| compound | symmetry | system | method | remark | transverse speed of sound in a polycrystal [km/s] | elastic Debye temperature [K] | experiment |
|---|---|---|---|---|---|---|---|
| SrMgSn2Se4 | Imma, orthorhombic | Imma order with 62% unlike pairs | PET-OMAD-S (machine-learned potential) | - | 2.191 | 245.8 | - |
| pseudobrookite-type Al2TiO5 | - | - | HSE06 | - | 5.310 | 814.9 | - |
| TaAu2 | Immm | - | PBEsol | - | 1.920 | 251.0 | - |
| In3S4 | P-43m, cubic | - | PBEsol | - | 0.787 | 89.08 | - |
| ZrRhGa | P63/mmc | - | r2SCAN | - | 2.256 | 297.1 | - |
| rock salt SnSb | Fm-3m, cubic | - | BEEF-vdW | - | 1.906 | 202.2 | SnSb (rhombohedral, incommensurately modulated superlattice, R-3m): Debye temperature = 208 K (calorimetric, specific heat) |
| Ru2CoNiAl4 | I-4m2, tetragonal | - | SevenNet-0 (machine-learned potential) | - | 2.530 | 363.4 | - |
| InSbS3Se | P1, triclinic | - | r2SCAN | - | 1.454 | 155.3 | - |
| VMnFeGa | P-43m | - | SevenNet-0 (machine-learned potential) | - | 2.278 | 336.1 | - |
| Sc2PSbO8 | Cmmm, orthorhombic | - | r2SCAN | - | 4.883 | 735.1 | - |
| CaPd5AlGa | Cmcm, orthorhombic | - | PET-OMAD-S (machine-learned potential) | - | 2.399 | 321.2 | - |
| Sr2LuInTe4 | Imma, orthorhombic | C2/m order with 62% unlike pairs | PET-OMat-S (machine-learned potential) | - | 1.742 | 176.9 | - |
| MnAl2B2 | P4/mbm | - | r2SCAN | - | 4.562 | 701.4 | - |
| BAl4P4As | I-4, tetragonal | - | r2SCAN | - | 4.689 | 581.9 | - |
| WCr2PtN | P4/mmm, tetragonal | - | r2SCAN | - | 3.159 | 450.1 | - |
| CoNi5In2 | I4/mmm, tetragonal | - | HISS | doubtful: the cell isn't fully relaxed | 2.199 | 302.1 | - |
| Ga2AlN3 | C222, orthorhombic | - | r2SCAN | - | 4.734 | 702.2 | - |
| YAgAl | Pnma | - | PBEsol | - | 2.706 | 326.4 | - |
| Sc3RhCo2 | I4/mmm, tetragonal | I4/mmm order with 67% unlike pairs | PET-OMat-S (machine-learned potential) | - | 2.961 | 392.5 | - |
| Na2PbHfSe4 | P2/m, monoclinic | - | PBEsol | - | 1.962 | 222.0 | - |
| CoRhAs2 | Pmn21, orthorhombic | - | PBEsol | - | 2.795 | 385.1 | - |
| Co2PdPtNi5 | P-1, triclinic | P-1 order with 100% unlike pairs | EAM (force field) | - | 2.382 | 351.1 | - |
| MnRu2PtNi4 | P4/mmm, tetragonal | on the lattice of MnCo2PtNi4 | PBEsol | - | 3.352 | 498.5 | - |
| Ta2W2Co | I4/mmm, tetragonal | - | PBEsol | not the ground state | 2.262 | 304.3 | - |